HSE03 predicts that IrGa [P63/mmc] has a calculated band gap of 0.00 eV.
LDA gives Tl6WO12 (thallium tungsten oxide) [R-3, #148] (+2.25% [11-20]/[0001] shear strain) a calculated band gap of 0.20 eV.
revPBE0 predicts that ZnMn2TiO6 (zinc manganese titanium oxide) [R3, #146] (+1.5% equibiaxial strain in (0001), other strain components zero) has a calculated band gap of 3.42 eV.
TM gives InN [F-43m] a calculated band gap of 0.00 eV. In the lab, it shows a band gap of 0.61 eV (zincblende, direct).
LDA gives C10H10Cl2CdN6O2 [P-1, #2] (at p = 1 GPa) a calculated band gap of 2.28 eV.
GGA-PBEsol predicts that Co4GeIr2PtSi4 [I4mm, #107] has a calculated band gap of 0.00 eV.
HSE predicts that LiNbO3-type MnO3Ti has a calculated band gap of 3.13 eV.
HSE12s predicts that 1T-PdSe2 [P-3m1] (+2.4% uniaxial strain along [0001]) has a calculated band gap of 0.00 eV. As measured, unstrained PdSe2 (Pbca) has a band gap of 0.4 eV (powder, resistivity).
LDA gives CCdFKO3 [P-6m2, #187] (at p = 3 GPa) a calculated band gap of 1.92 eV. Measurements on CCdFKO3 (P-6m2) at ambient pressure find an optical gap of 5.46 eV (powder, UV-vis diffuse reflectance).
HSE12s predicts that RuCoCuAl intermetallic [P4mm, #99] (+6.75% [001]/[110] shear strain) has a calculated band gap of 0.00 eV.
LDA predicts that CsCl-type indium phosphide has a calculated band gap of 0.00 eV. Experimentally, InP (F-43m) has a band gap of 1.35 eV (300 K).
HSE predicts that lithium azide [R-3m, #166] (+3.38% [0001]/[1-100] shear strain) has a calculated band gap of 4.72 eV.
HSE predicts that Cs4CdSc2Cl12 (cesium cadmium scandium chloride) [R-3m, #166] has a calculated band gap of 5.03 eV.
B3LYP predicts that TiPtS2Se2 [P-3m1] (-0.75% biaxial strain in the (11-20) plane) has a calculated band gap of 0.63 eV.
r²SCAN+rVV10 predicts that CuSi (copper silicide) [Immm, #71] has a calculated band gap of 0.00 eV.
DD-RSH-CAM predicts that aluminum nitride [F-43m, #216] has a calculated band gap of 5.47 eV. When AlN (F-43m) is measured, the band gap is 5.34 eV (zincblende).